Calculated properties

C$_{4}$H$_{6}$N$_{6}$S$_{3}$ (space group C2/c, no. 15) | PBE0 | theoretical smallest direct gap: 3.522 eV
ruthenium tetraoxide (space group C2/c, no. 15), under an applied pressure of 6 GPa | LDA | theoretical smallest direct gap: 2.177 eV
Ag2HgSiSe3Te (space group Cm) | HSE06 | theoretical smallest direct gap: 0.898 eV
Cd$_{2}$STe (space group I$\bar{4}$2d, no. 122) | DD-RSH-CAM | theoretical smallest direct gap: 1.676 eV
Sb$_{2}$S$_{2}$Se (space group I4$_{1}$md, no. 109) | HSE06 | theoretical smallest direct gap: 2.379 eV; vs expt.: Sb2S2Se (alloy, Pnma): band gap = 1.42 eV (film, optical transmission)
Pb$_{4}$Sb$_{6}$S$_{13}$ (space group P1, no. 1), under an applied pressure of 1 GPa | HISS+SOC | theoretical smallest direct gap: 1.651 eV
beta-silver orthomolybdate | PBE0 | theoretical smallest direct gap: 4.367 eV; vs expt.: optical gap = 3.38 eV (the highest of five samples, the lowest being 3.30 eV, at an unstated temperature, by diffuse reflectance, on a powder)
C$_{6}$H$_{8}$P$_{2}$O$_{4}$S (space group P2$_{1}$/m, no. 11) | HSE12 | theoretical smallest direct gap: 2.489 eV
Sr2HfSe4 (space group P21/m) | r2SCANh | theoretical smallest direct gap: 3.089 eV
monoclinic Y2O3 (space group C2/m), at 20 GPa | HSE06 | theoretical smallest direct gap: 6.097 eV | median energy of the optical transitions: 11.45 eV; vs expt.: Y2O3 (Ia-3) at ambient pressure: band gap = 5.6 eV (approximate)
CdHg$_{3}$MgTe$_{5}$ (space group R3m, no. 160), under an applied pressure of 1.5 GPa | HSE06 | theoretical smallest direct gap: 0.597 eV
TiN2O6F2 (space group P-3m1) | HSE06+D3 | theoretical smallest direct gap: 3.010 eV | hole mass (harmonic mean over directions): 2.000 m_e